Ba₃Lu₂W₂O₁₂ (No. 115)
functional: r2SCAN meta-GGA
magnetic moment: 0.00 μB per atom

Mg₄Mn₅(AsO₄)₆ (No. 7), element: Mg
functional: r2SCAN+U
mean binding energy of the Mg: 7.10 eV per atom
mean voltage for removing all the Mg: 3.55 V
swelling with the Mg, against the emptied crystal: 12.5 %
energy above rivals with all the Mg removed: 125 meV per atom
mean voltage of taking out all its Mg: 3.55 V

Be₂(BH₄)F₃ (No. 2)
functional: r2SCAN+rVV10
exfoliation energy: 9.7 meV/Å²

(110) bcc Nb surface
functional: r2SCAN meta-GGA
work function: 4.58 eV
measured: work function 4.96 eV (single crystal, (110) face, Kelvin probe force spectroscopy)

Li2VBr4 (Cmmm)
functional: r2SCAN+U+rVV10
magnetic moment: 0.00 μB per atom

LaThTaO₆ (No. 36)
functional: r2SCAN meta-GGA
magnetic moment: 0.00 μB per atom

baddeleyite-type HfO₂
functional: r2SCAN meta-GGA
formation energy: -3.84 eV per atom
measured: formation enthalpy -1144.7 kJ/mol (monoclinic, 298 K)

BiCu2BS4 (Ama2)
functional: GGA-PBE
density: 5.49 g/cm³
energy above competing phases: 49 meV/atom
cohesive energy: 3.78 eV/atom